According to GGA-PBEsol, Mg4ZnSe5 (R3m) has a Debye temperature derived from elastic moduli of 243.4 K.

According to r²SCAN, K2InH5 (P4/mmm) has a Debye temperature derived from elastic moduli of 273.6 K.

According to GGA-PBEsol, Sc₄AsSe₄ (C2/m) (on the lattice of Sc4AsTe4) has a Debye temperature derived from elastic moduli of 294.7 K.

At the HSE06 level, TiPdS2 (P-6m2) shows a Debye temperature derived from elastic moduli of 325.2 K.

At the MACE-MPA-0 (machine-learned potential) level, BaPdRhGe₂ (C2) shows a Debye temperature derived from elastic moduli of 218.7 K.

According to GGA-PBEsol, IrGe (P2₁/c) has a Debye temperature derived from elastic moduli of 316.9 K. Experimentally, IrGe (orthorhombic MnP-type, Pnma) has a Debye temperature of 158 K (ceramic, calorimetric, low-temperature specific heat fit below 6 K).

At the r²SCAN level, CaHgAs (C2/m) shows a Debye temperature derived from elastic moduli of 207.1 K.

At the GGA-PBEsol level, YSc₂AlN₄ (Cm) shows a Debye temperature derived from elastic moduli of 741.8 K.

At the WC level, ordered Sr₀.₇₅Ca₀.₂₅O (Cmmm) shows a Debye temperature derived from elastic moduli of 487.8 K.

According to r²SCAN, CaPb₂S₃ (P-3m1) has a Debye temperature derived from elastic moduli of 268.3 K.

According to r²SCAN, Ir₃AgCu₂Al₂ (Pmmm) has a Debye temperature derived from elastic moduli of 358.4 K.

According to LDA, HgSbAs (P3m1) has a Debye temperature derived from elastic moduli of 196.5 K.

According to CHGNet 0.3.0 (machine-learned potential), LiCoF₄ (Cmmm) (remark: not the ground state) has a Debye temperature derived from elastic moduli of 311.5 K.

At the LDA level, Cs₂Rb₂HgSb₂ (R-3m) shows a Debye temperature derived from elastic moduli of 100.5 K.

According to r²SCAN, Y₂Ge₃Si₂ (C2/m) has a Debye temperature derived from elastic moduli of 322.9 K.

According to r²SCAN, GdInS2 (R-3m) has a Debye temperature derived from elastic moduli of 240.7 K.